Calculated properties

[DFT-PBEsol] BaAu3Ge (P4/nmm), In substituting for Au (site 1 of 3), 16.7% In: DOS near EF (about ±0.4 eV) = 0.438 states/eV per atom
[DFT (r2SCAN)] MoCr2 (P63/mmc, No. 194): DOS near EF (about ±0.4 eV) = 1.235 states/eV per atom
[DFT (r2SCAN)] Ca2Mg3Au2Ga (Cm, No. 8), neutral vacancy on the magnesium sublattice (next to 3 Au, 5 Ca and 4 Mg), 48-atom host supercell: DOS near EF (about ±0.4 eV) = 0.463 states/eV per atom
[hybrid DFT (HSE06)] NaRaAgAs2 (F222, No. 22): DOS near EF (about ±0.4 eV) = 0.087 states/eV per atom
[hybrid DFT (HSE06)] Hf7TiC6N2 (Cm), neutral N vacancy (site 1 of 2), 32-atom cell: DOS near EF (about ±0.4 eV) = 0.146 states/eV per atom
[hybrid DFT (HSE06)] Ta3W2N5 (Amm2), neutral W vacancy (site 2 of 2), 50-atom cell: DOS near EF (about ±0.4 eV) = 0.194 states/eV per atom
[DFT (r2SCAN)] Sr2PtNiO6 (R-3, No. 148), barium incorporated on the strontium sublattice, sublattice concentration 1/6 (remark: doubtful: the cell isn't fully relaxed): DOS near EF (about ±0.4 eV) = 0.546 states/eV per atom, spin polarization near the Fermi level = -58.53 %, net spin magnetisation per cell = 12 Bohr magnetons, maximum atom-resolved spin moment = 1.786 Bohr magnetons
[DFT-PBEsol] L10 CoPt: DOS near EF (about ±0.4 eV) = 1.171 states/eV per atom, spin polarization near the Fermi level = -53.82 %, maximum atom-resolved spin moment = 1.864 Bohr magnetons [expt.: ordered moment 1.7 μB (for Co, on a powder)]
[hybrid DFT (HSE06)] L12 Fe3Pt, gold incorporated on the iron sublattice, sublattice concentration 1/24 (remark: doubtful: the cells may differ in a second way, such as a distortion that only some of them made, so their differences needn't come from the stated change): DOS near EF (about ±0.4 eV) = 0.351 states/eV per atom, spin polarization near the Fermi level = -48.13 %, net spin magnetisation per cell = 75.01 Bohr magnetons, maximum atom-resolved spin moment = 3.423 Bohr magnetons
[rev-vdW-DF2] Ta2Se (P4/nmm, No. 129), cadmium incorporated on the tantalum sublattice (13-fold site), sublattice concentration 1/16: DOS near EF (about ±0.4 eV) = 0.467 states/eV per atom
[EV93] Fe4PdPtNi10 (P2/m): DOS near EF (about ±0.4 eV) = 0.810 states/eV per atom, spin polarization near the Fermi level = -64.04 %, maximum atom-resolved spin moment = 3.031 Bohr magnetons
[AM05] Co4InAl3 (Pmmm): DOS near EF (about ±0.4 eV) = 0.601 states/eV per atom